Ti2PdAg (Fm-3m), cell parameters taken from Sc2PdAg by LDA -> net spin moment 0.14 Bohr magnetons per atom
FeCo2NiN (P4/mmm), cell parameters taken from FeCo2PdN by r²SCAN -> net spin moment 1.38 Bohr magnetons per atom
Zr2VCr (R-3m), cell parameters taken from Zr2VMo by LDA -> net spin moment 0.39 Bohr magnetons per atom
TiPdIn (Cmcm) by r²SCAN+D3(BJ)-ATM -> net spin moment 0.23 Bohr magnetons per atom
MoNbAl6 (C2/m) by PBEsol+SOC -> net spin moment 0.06 Bohr magnetons per atom
VSi2I6 (C2/m) by r²SCAN -> net spin moment 0.33 Bohr magnetons per atom
RbCrS2 (R3m) by WC -> net spin moment 0.75 Bohr magnetons per atom
GdAg2Si2 (I4/mmm) by WC -> net spin moment 0.00 Bohr magnetons per atom
Sc2NbVO7 (Cm) by r²SCAN -> net spin moment 0.18 Bohr magnetons per atom
Zr2Hf2CoIrSi4 (C222) by BEEF-vdW -> net spin moment 0.13 Bohr magnetons per atom
TaIrCoNi (I-4m2) by LDA -> net spin moment 0.20 Bohr magnetons per atom
Fe3Co4Ge (P4/mmm), P = 2 GPa by r²SCAN+rVV10 -> net spin moment 1.96 Bohr magnetons per atom
CoPtCu10 (C2/m), P = 1.5 GPa by r²SCAN -> net spin moment 0.15 Bohr magnetons per atom
MnCo2Pb3 (Cmmm), cell parameters taken from MnCo2Sn3 by r²SCAN+rVV10 -> net spin moment 0.99 Bohr magnetons per atom
Sc2ZrTiAg8 (I4/mmm) by rVV10 -> net spin moment 0.08 Bohr magnetons per atom
NaMnCl3 (R-3), +1.5% biaxial strain in the (11-20) plane by LDA -> net spin moment 1.00 Bohr magnetons per atom
Ta3FeRh2 (P4/mmm), on the lattice of Hf3FeRh2 by LDA -> net spin moment 0.20 Bohr magnetons per atom
ScTiRuFe (F-43m), cell parameters taken from ScZrRuFe by AM05 -> net spin moment 0.10 Bohr magnetons per atom
Mn2CoSn (F-43m) by GGA-PBEsol (remark: doubtful) -> net spin moment 0.75 Bohr magnetons per atom; vs measured: saturation moment per atom = 0.745 μB (polycrystal, 5 K, SQUID)
BaCoS2O8 (C2/m) by r²SCAN+rVV10 -> net spin moment 0.25 Bohr magnetons per atom
CuAl2-type iron digermanide, P = 9 GPa by HSE06 -> net spin moment 0.67 Bohr magnetons per atom
Co2MnNiB2 (Fmm2), strained +0.75% in shear between [001] and [100] by r²SCAN -> net spin moment 1.08 Bohr magnetons per atom
Mn2ZnGaGe2 (Cmcm) by OFR2 -> net spin moment 0.67 Bohr magnetons per atom
Mo3PtSe8 (R-3) by HSE06 -> net spin moment 0.34 Bohr magnetons per atom
RuPt3Ni2 (P3m1), on the lattice of RuCo3Ni2 by r²SCAN -> net spin moment 0.31 Bohr magnetons per atom
Ti2CrMn2Fe (C2/m), cell parameters taken from Zr2CrMn2Fe by r²SCAN+rVV10 (remark: doubtful) -> net spin moment 1.25 Bohr magnetons per atom
Mn2FeGe (P4/mmm) by vdW-DF-cx -> net spin moment 1.45 Bohr magnetons per atom
PbRuTeO6 (P312), biaxially strained by -2% in the (0001) plane by LDA -> net spin moment 0.22 Bohr magnetons per atom
Co2Fe (C2/c) by vdW-DF-cx -> net spin moment 1.85 Bohr magnetons per atom
Fe2PtPd (P4/mmm) by LDA -> net spin moment 1.54 Bohr magnetons per atom
VMnAs (P4/nmm) by PBEsol+SOC -> net spin moment 0.00 Bohr magnetons per atom
RbErTe2 (R-3m), cell parameters taken from KErTe2 by HISS -> net spin moment 0.75 Bohr magnetons per atom